Calculated properties

Compound, Space group, Case, measured, Method, Remark, Result
TiMn2, P63/mmc, -, "formation enthalpy -87 kJ/mol (give or take 0.023, at 298 K, by drop calorimetry)", DFT-PBEsol, -, formation energy from the elements -0.27 eV per atom
L12 MnNi3, Pm-3m, -, -, DFT-r2SCAN, -, formation energy from the elements -0.20 eV per atom
orthorhombic NdCrS3 (neodymium chromium sulfide), Pnma, -, -, DFT-HSE06, 4f levels left out, calculated electronic band gap 1.01 eV
brownmillerite Ca2Fe2O5, -, -, "ordered moment 4.5 μB (for Fe, 4.2 K)", r2SCAN+U, -, maximum local magnetic moment 3.89 Bohr magnetons; magnetic polarization J 0.00 T; min(E_non-FM) − E_FM -234 meV per magnetic atom
chabazite-type AlPO4, -, -, "AlPO4 (P3221): volume 12.88 Å³/atom (298 K, diffraction)", r2SCAN+rVV10, -, volume 22.8 Å³ per atom
monoclinic CeNb2Sb4 (cerium niobium antimonide), C2/m, -, -, r2SCAN+rVV10, -, formation energy from the elements -0.39 eV per atom
tetragonal CrTa2S2 (chromium tantalum sulfide), I4/mmm, -, -, DFT-r2SCAN, -, mass density 9.38 g/cm³; energy above the convex hull of competing phases 228 meV/atom; atomization energy per atom 5.69 eV per atom; DOS at E_F 0.49 per eV per atom
tetragonal LiAgAl2Te4 (lithium silver aluminum telluride), I-4, -, -, DFT-HSE06, -, calculated electronic band gap 2.78 eV
orthorhombic Ir2OsO6 (iridium osmium oxide), Pbcn, -, -, DFT-r2SCAN, -, maximum local magnetic moment 0.83 Bohr magnetons; magnetic polarization J 0.00 T; absolute value of the spin polarization at E_F 0.00 %; min(E_non-FM) − E_FM -39 meV per magnetic atom
monoclinic Li3GeS2(100) surface, P2/m, -, -, DFT-r2SCAN, -, specific surface energy 0.49 J/m2
orthorhombic Co3ZnGa3 intermetallic, Pnma, -, -, DFT-r2SCAN, -, volume 12.8 Å³ per atom
trigonal YAg2ScO4 (yttrium silver scandium oxide), P-3m1, -, -, DFT-r2SCAN, -, net magnetic moment μ 0.00 μB/atom
MnGe, P63/mmc, (10-10) surface, -, DFT-r2SCAN, -, specific surface energy 1.25 J/m2
Rh2CoGa, Fm-3m, (211) surface, -, DFT-r2SCAN, -, specific surface energy 2.10 J/m2
orthorhombic MgHfZn2 intermetallic, Cmcm, -, -, DFT-r2SCAN, -, mass density 7.76 g/cm³; energy above the convex hull of competing phases 61 meV/atom; atomization energy per atom 2.91 eV per atom; DOS at E_F 0.52 per eV per atom
MnFe3In4O12, P21/m, -, -, r2SCAN+U+rVV10, -, net magnetic moment μ 0.00 μB/atom